| crystal | space group | case | functional | remark | result | observed |
|---|---|---|---|---|---|---|
| BaMgC2O6 | R-3m | (11-20) surface, 7.5 Å film | DFT-LDA | - | electron affinity 2.97 eV | - |
| TiCoSi | Pnma | (001) surface, 6.9 Å film | DFT (PBE) | - | surface energy 2.67 J/m² | - |
| AuBr | #138 | sheet, 4 layers | MS2 | - | electron affinity 3.51 eV | - |
| PtS2 | #164 | sheet, 3 layers | PW91 | - | calculated smallest direct gap 1.090 eV | - |
| LiInO2 | I41/amd | (100) surface, 10.8 Å film | r2SCAN meta-GGA | - | ionization energy 5.63 eV | - |
| Al2NP (11-20) surface | #156 | 7.0 Å film | HSEsol | - | calculated smallest direct gap 2.338 eV | - |
| Li2TaNbO6 | R-3 | - | SevenNet-0 (machine-learned potential) | - | bulk modulus 126 GPa | - |
| BiSb3S3Te3 | #8 | sheet, 2 layers | DFT-LDA | doubtful | ionization energy 5.30 eV | - |
| TaSbNbVO10 | #6 | - | SCAN | - | electron effective mass 1.51 electron masses | - |
| wurtzite CdTe | P63mc | (11-20) surface, 11.5 Å film | PBE0@PBE | - | ionization energy 6.18 eV | CdTe (F-43m): ionisation energy 5.8 eV |
| HfZr2AlC4 | #47 | V_C^{0} (next to 2 Al, 2 Hf and 2 Zr), 32-atom cell, from the pure elements | r2SCAN meta-GGA | - | formation energy -1.22 eV | - |
| MgHgIn4S8 | F-43m | - | DFT (PBEsol) | - | hole mass (harmonic mean over directions) 1.143 m_e; shear modulus (Hill average) 23.06 GPa; Young's modulus (Hill average) 62.41 GPa; highest zone-centre vibration of the computed cell 350.8 cm⁻¹; energy of mixing from HgIn2S4 and MgIn2S4 in the I41/amd structure 0.274 meV/atom; Poisson's ratio (Hill average) 0.353 | - |
| TaNb2Ru9 | #164 | - | SevenNet-0 (machine-learned potential) | - | volume 14.9 Å³ per atom | - |
| Ba2OS | R-3m | (11-20) surface, 8.3 Å film | DFT (PBEsol) | - | mean distance to the nearest neighbour 2.608 Å; distance between the film's outermost nuclei 7.122 Å; shortest distance between two atoms 2.448 Å | - |
| ScGeSbTe4 | R3m | Hg substituting for Sb, 1 in 4 | r²SCAN+rVV10 | - | substitution energy -0.16 eV | - |
| ordered Mg0.5Zn0.5O (11-20) surface | #160 | 4.9 Å film | rigid-ion Morse (force field) | - | surface energy 1.29 J/m² | - |
| HfNbS4 | #10 | sheet, 1 layer | PBE+D3(BJ) | - | cleavage energy 0.50 J/m² | - |
| Cu (110) surface | #225 | 3.8 Å film | PBE+D3(BJ) | - | density of states within about 0.2 eV of the Fermi level 0.362 states/eV per atom | - |
| ZrO2 | P42/nmc | (101) surface, 14.7 Å film | r2SCAN meta-GGA | - | surface energy 1.26 J/m² | ZrO2 (tetragonal, P42/nmc): mean surface energy 0.9 J/m² (powder, nanostructure, surface enthalpy, nanocrystalline, area from XRD crystallite size, oxide melt solution calorimetry) |
| D022 VAl3 (100) surface | - | 7.5 Å film | WC | - | magnetic moment 0.11 μB per atom | - |
| ordered ReSi0.5Ge0.5 (100) surface | #4 | 9.7 Å film | DFT (PBEsol) | doubtful: it includes the strain energy of another functional's geometry | surface energy 2.18 J/m² | - |
| CaCd2As2 | #164 | - | PET-OMAD-S+D3(BJ) (machine-learned potential) | - | volume 22.3 Å³ per atom | volume 23.99 Å³/atom (diffraction) |
| NiCuAl2 (110) surface | #123 | 8.2 Å film | DFT (PBE) | - | work function 4.75 eV | - |
| NiTe | - | (11-20) film, about 8 Å thick, with S for the outermost Te | DFT (PBEsol) | - | work function 5.18 eV | - |